crystal & symmetry & case & theory & remark & result & experiment \\
\hline
NaLiSnF6 & P312, #149 & - & DFT-r2SCAN & without LO-TO splitting & ω_max(Γ) 570 1/cm & - \\
Mg2Al3GaO8 & Cm, #8 & - & MACE-MPA-0 (machine-learned potential) & - & mean atomic volume 9.0 A^3/atom & - \\
Ta3MoSi2 & Fmm2, #42 & - & MACE-MPA-0 (machine-learned potential) & - & K_0 258 GPa & - \\
Zr2TiNiSi4 & Pm, #6 & - & PET-OMat-S (machine-learned potential) & - & mean atomic volume 15.6 A^3/atom & - \\
ScI3 (scandium triiodide) & R-3, #148 & ε_biax = -3% in the (0001) plane & PET-OMat-S+D3(BJ) (machine-learned potential) & - & minimum optical phonon frequency ω_min at the Γ point (imaginary modes negative) 46.44 1/cm & - \\
Mn4Rh4BiSb3 & P-43m, #215 & - & r2SCAN+rVV10 & - & net magnetic moment μ 1.24 μB per atom & - \\
1T-tin(IV) selenide & - & +2% uniaxial deformation along [0001] & r2SCAN+rVV10 & - & mean atomic volume 26.8 A^3/atom & unstrained SnSe2 (P-3m1): volume 25.73 Å³/atom (diffraction) \\
Lu3ScC2F4 & Cm & - & DFT-r2SCAN & - & unit-cell edge length b 3.413 Å; c-axis lattice parameter 5.905 Å; density ρ 7.516 g/cm3; mean nearest-neighbor separation 2.284 Å; β (conventional cell) 97.65 ° & - \\